Simulation summary

Compound	Symmetry	System	Theory	Computed E<sub>gap</sub> [eV]	measured
trigonal ordered Cd<sub>0.375</sub>Zn<sub>0.625</sub>S<sub>0.75</sub>Te<sub>0.25</sub>	P3m1	-	HSE	1.18	-
triclinic C<sub>12</sub>H<sub>4</sub>P<sub>2</sub>Se<sub>2</sub>	P-1	2 GPa	rVV10	0.34	-
cubic Hf<sub>3</sub>Pt	Pm-3n	-	DFT-LDA	0.00	-
LaFeSi2	Cmcm	-	HISS	0.00	-
rhombohedral Sb<sub>2</sub>AsTe	R-3m	-	HSE	0.00	-
trigonal CdZn<sub>2</sub>O<sub>3</sub>	P3m1	-	HSE	1.17	-
monoclinic ZrGe<sub>3</sub>O<sub>8</sub>	C2/m	-	HSE06@PBE	3.78	-
tetragonal Zr<sub>5</sub>N<sub>4</sub>	I4/m	-	optB88-vdW	0.00	-
monoclinic LaGaSe<sub>2</sub>	Cm	-	PBE0	1.53	-
orthorhombic CsAlTe<sub>2</sub>	Immm	8 GPa	r²SCAN	1.50	-
tetragonal RbMgAuTe<sub>2</sub>	I-4m2	lattice fixed to that of RbMgAgTe<sub>2</sub>	TM	1.05	-
monoclinic Ba<sub>3</sub>Al<sub>2</sub>In<sub>4</sub>	C2/m	lattice fixed to that of Sr<sub>3</sub>Al<sub>2</sub>In<sub>4</sub>	HSEsol	0.00	-
Cs4RbCuSb2	R-3m	-	B3LYP	1.58	-
SeOI2	Pmmn	-	HSE06+D3(BJ)	1.80	-
monoclinic C<sub>28</sub>H<sub>18</sub>N<sub>2</sub>O<sub>2</sub>	P2<sub>1</sub>/c	6 GPa	rVV10	0.00	C28H18N2O2 (P21/c): optical gap = 1.7 eV (film, UV-vis absorption edge)
tetragonal In<sub>9</sub>SnBi<sub>2</sub>	P4/mmm	under biaxial strain of -1% in the (001) plane	r2SCAN-L	0.00	-
Li2O	Pnma	-	HSE	7.48	Li2O (Fm-3m): band gap = 8.0 eV
hexagonal Zr<sub>6</sub>RuGa<sub>2</sub>	P-62m	-	WC	0.00	-
perovskite KTaO<sub>3</sub>	-	shear strain of +0.75% between the [110] and [001] directions	GGA-PBEsol	2.07	unstrained KTaO3 (Pm-3m): band gap = 3.6 eV (powder, diffuse reflectance absorption spectroscopy)
Tl2GeSe3	P-1	-	MVS	1.44	band gap = 1.7 eV (triclinic)
Si3N	Cmmm	-	HSE	0.00	-
zincblende HgS	-	-2.4% [111] uniaxial strain	HSE	0.40	HgS (F-43m): optical gap = 0.54 eV (film, absorption edge from transmission and reflection)
monoclinic PS<sub>3</sub>F	Pc	under biaxial strain of +3.6% in the (100) plane	revPBE0	4.15	-
rhombohedral In<sub>6</sub>AlSb<sub>7</sub>	R3	-	HISS	1.00	-
cubic Ni<sub>2</sub>VAl	Fm-3m	-	DFT-LDA	0.00	band gap = 0 eV (Heusler, a metal, no gap)
tetragonal MgB<sub>2</sub>SiN<sub>4</sub>	I-42m	-	mBJ	4.44	-
rhombohedral S	-	under biaxial strain of -2.25% in the (11-20) plane	evGW@r2SCAN	4.47	unstrained S (Fddd): band gap = 2.65 eV (direct)
monoclinic C<sub>5</sub>H<sub>8</sub>O<sub>3</sub>S<sub>2</sub>	P2<sub>1</sub>/c	2 GPa	DD-r2SCANH	5.50	-
orthorhombic Ge<sub>2</sub>N<sub>2</sub>O	Cmc2<sub>1</sub>	shear strain of +2.25% between the [100] and [010] directions	DFT-LDA	2.92	-
Pb4Sn3S7	Imm2	-	PBE0	0.79	-
orthorhombic ordered GeSe<sub>0.25</sub>Te<sub>0.75</sub>	Pmc2<sub>1</sub>	under biaxial strain of +1.5% in the (001) plane	GW (G₀W₀@r2SCAN)	0.67	-
trigonal ordered SnS<sub>1.5</sub>Te<sub>0.5</sub>	P3m1	+1.5% [1-100] uniaxial strain	rev-vdW-DF2	0.00	-